formula  symmetry  system  experiment  method  result
Sr2AgAl  Amm2  -  -  r2SCAN  mean density of states in a window of roughly ±0.2 eV centred on EF 0.785 states/eV per atom; mean Fermi speed 4.170 10⁵ m/s; intraband plasma frequency ωp (isotropic average) 3.904 eV; mean ρ0 × λ over crystal directions 16.97 10⁻¹⁶ Ω m²
InTe  R-3m, no. 166  (0001) in-plane biaxial strain of -2.4%  unstrained InTe (I4/mcm): band gap 0.22 eV (polycrystal, optical absorption)  HSE06+D3(BJ)  calculated bandgap 1.2 eV
PbLi2K2O4  C2/m, no. 12  -  -  r2SCAN  V/N 13 Å³ per atom
Al2In2SbAs3  P-4m2, no. 115  -  -  PBEsol+D3(BJ)-ATM  lowest zone-centre optic mode frequency (negative when imaginary) 31.27 cm^-1